First-principles data

monoclinic ordered Sc₀.₂₅Ga₀.₇₅N in Pm by DFT-HSE06 -> calculated band gap 3.45 eV
cubic KNbCl₆ in F4̄3m, +1.6% biaxial strain in the (001) plane by DFT-HSE06 -> calculated band gap 3.03 eV
AgZn2InSe4 in I-42m, at 0.5 GPa by DFT (LDA) -> calculated band gap 0.18 eV
monoclinic ordered Ga₁.₅Al₀.₅O₃ in Cm, -2.25% biaxial strain in the (010) plane by HSE06@PBE -> calculated band gap 4.80 eV [experiment: Ga1.5Al0.5O3 (alloy, monoclinic beta, C2/m): band gap 5.15 eV (film, XPS energy loss onset)]
trigonal MoSSe in P3m1 by HSE06@PBE -> calculated band gap 0.98 eV [experiment: MoSSe (P3m1): optical gap 1.68 eV (film, 1 layer, photoluminescence)]
hexagonal Ga₃NO₃ in P6₃/m by HSE06@PBE -> calculated band gap 1.44 eV
eulytite (Bi₄Si₃O₁₂) by r2SCAN0 -> calculated band gap 6.34 eV [experiment: optical gap 4.35 eV (single crystal, transmission cut-off wavelength)]
rhombohedral LiAg₃H₄F₈ in R3̄m, at 3 GPa by DFT-r2SCAN -> calculated band gap 2.28 eV